Calculated properties

Task: estimate the PBEsol result for C2NbSi2Ti3 (Pmmm, #47) (pressurized to 16 GPa).
Answer: cell volume per atom 11.7 A^3/atom

Task: estimate the PBE0 result for Ba2LaNbO6 (Fm-3m, #225).
Answer: computed smallest valence-to-conduction band gap at the same k-point 5.194 eV

Q: What does r2SCAN give for Al2Cu (C2/m, #12)?
A: The unit-cell parameter a is 13.84 Å, the cell parameter along the b axis is 2.770 Å, the c lattice constant is 4.640 Å, the ρ_calc is 4.602 g/cm3, the mean distance to the closest neighbouring atom is 2.611 Å and the β angle of the conventional unit cell is 107.5 °.
Experiment gives Al2Cu (θ, I4/mcm) a density of 4.36 g/cm³.

Task: estimate the SCAN result for CdS5SeZn5 (P3m1, #156) (remark: doubtful: it includes the strain energy of another functional's geometry).
Answer: E_form -0.87 eV/atom

Q: What does GFN1-xTB (tight binding) give for AlAs3Ga3P (R3m, #160) (+2% biaxial strain parallel to (0001))?
A: The E_strained − E_unstrained is 7.062 meV/atom and the ⟨σ∥⟩ (tension positive) is 2.386 GPa.

Q: What does PBEsol give for NiPTi4 (P4/mcc, #124) (-1.5% biaxial strain parallel to (100)) (remark: doubtful)?
A: The ⟨σ∥⟩ (tension positive) is -3.247 GPa.

Q: What does r2SCAN give for B4Mn3O12Ta (R32, #155)?
A: The largest single-site spin moment (m_max) is 4.300 μB.

Task: estimate the PET-OMAD-S (machine-learned potential) result for CuZn (P4mm, #99).
Answer: cell volume per atom 12.4 A^3/atom
In experiments on CuZn (Pm-3m), the volume is 12.77 Å³/atom (diffraction).

Q: What does LDA give for AlCuLi6 (P-6m2, #187)?
A: The cell volume per atom is 15.1 A^3/atom.

Task: estimate the HSE06 result for ordered Si0.5Ge0.5 (Pmm2, #25).
Answer: computed bandgap energy 1.17 eV
As measured, Si0.5Ge0.5 (alloy, amorphous) has an optical gap of 1.43 eV (film, hydrogenated a-Si,Ge:H, about 50 at.% Ge, magnetron sputtered, Tauc plot).

Q: What does rVV10 give for W4STe7 (Pm)?
A: The electron band mass is 0.49 mₑ.

Task: estimate the PBEsol result for ordered Si0.5Sn0.5 (Imm2, #44) (-1.2% biaxial strain parallel to (001)).
Answer: computed bandgap energy 0.00 eV

Task: estimate the r2SCAN result for HfO7Sr3Ti (I4mm, #107) (+2.4% biaxial strain parallel to (001)).
Answer: lattice strain perpendicular to the (001) planes -1.367 %

Q: What does PBE give for TiMn2 (P63/mmc) (+2% biaxial strain in the (0001) plane)?
A: The unit-cell parameter a is 4.824 Å, the c lattice constant is 7.664 Å, the ρ_calc is 6.785 g/cm3, the mean distance to the closest neighbouring atom is 2.478 Å, the shortest bond length from Ti to its first coordination sphere is 2.743 Å and the largest Ti–ligand distance in the first coordination shell is 2.943 Å.
Experiment gives unstrained TiMn2 (MgZn2 type, P63/mmc) a = 4.831, c = 7.939 Å (X-ray diffraction).

Task: estimate the PBE result for GaZn2Zr (P4/mmm, #123).
Answer: E_form -0.43 eV/atom

Q: What does PBEsol give for LaPt2Si (R-3m)?
A: The unit-cell parameter a is 4.194 Å, the c lattice constant is 15.67 Å, the ρ_calc is 11.62 g/cm3 and the mean distance to the closest neighbouring atom is 2.660 Å.

Q: What does r2SCAN+rVV10 give for Al2AsSb (R3m) (+2% biaxial strain in the (11-20) plane)?
A: The cell volume per atom is 26.7 A^3/atom.

Task: estimate the PET-OMat-S (machine-learned potential) result for zincblende carborundum (remark: doubtful: it includes the strain energy of another functional's geometry).
Answer: E_form -0.27 eV/atom
In experiments on SiC (F-43m), the formation enthalpy is -65.3 kJ/mol (β, cubic, 298 K).

Q: What does CHGNet 0.3.0 (machine-learned potential) give for CuPt-ordered In0.5Ga0.5Sb?
A: The cell volume per atom is 33.1 A^3/atom.

Task: estimate the mBJ result for Pb2ZrTiO6 (lead zirconate titanate 50/50) (Fm-3m, #225) (pressurized to 7.5 GPa).
Answer: computed bandgap energy 3.11 eV

Q: What does PBE give for C2NTa3W3 (P3, #143) (remark: doubtful: it includes the strain energy of another functional's geometry)?
A: The E_form is -0.43 eV/atom.

Task: estimate the PBE result for In3BAs4 (Pm).
Answer: cell volume per atom 25.1 A^3/atom

Task: estimate the HSE03 result for As3Ga3InP (Pmm2, #25) (ε_[010] = +3%, uniaxial).
Answer: computed smallest valence-to-conduction band gap at the same k-point 0.643 eV

Task: estimate the MACE-MPA-0 (machine-learned potential) result for PbZnS2 (P-6m2).
Answer: lowest ω_opt(Γ) (< 0 if imaginary) -155.9 1/cm

Q: What does LDA give for F2HNaZn (Pmmm, #47) (pressurized to 5 GPa)?
A: The computed smallest valence-to-conduction band gap at the same k-point is 4.127 eV.

Task: estimate the PBE result for I6KNa2Sb (P4/m, #83).
Answer: E_form -0.90 eV/atom

Q: What does PBE give for Y6ScInN8 (C2/m) (+2.25% uniaxial strain along [001], other dimensions held)?
A: The mean distance to the closest neighbouring atom is 2.405 Å, the shortest bond length from Y to its first coordination sphere is 2.384 Å and the largest Y–ligand distance in the first coordination shell is 2.485 Å.

Task: estimate the PBEsol result for CdPbTe2 (P3m1).
Answer: cell volume per atom 39.2 A^3/atom

Task: estimate the LDA result for ScGa2AlO6 (R3).
Answer: cell volume per atom 9.6 A^3/atom

Q: What does r2SCAN give for MoS8Sn3 (R-3m, #166) (-1.2% biaxial strain parallel to (0001))?
A: The unit-cell parameter a is 7.308 Å, the c lattice constant is 17.76 Å, the ρ_calc is 4.296 g/cm3, the mean distance to the closest neighbouring atom is 2.494 Å, the shortest bond length from Sn to its first coordination sphere is 2.581 Å and the largest Sn–ligand distance in the first coordination shell is 2.584 Å.

Q: What does PBE+D3(BJ) give for ZrCl4 (zirconium chloride) (P2/c, #13) ((010) biaxial strain, ε∥ = +1.5%, ε⊥ = 0)?
A: The mean distance to the closest neighbouring atom is 2.399 Å, the shortest bond length from Cl to its first coordination sphere is 2.327 Å and the largest Cl–ligand distance in the first coordination shell is 2.678 Å.

Q: What does HSE06@PBE give for a sheet of PtPdSe2S2 (+1% uniaxial strain along a shortest lattice vector) (remark: doubtful)?
A: The electron affinity is 4.30 eV.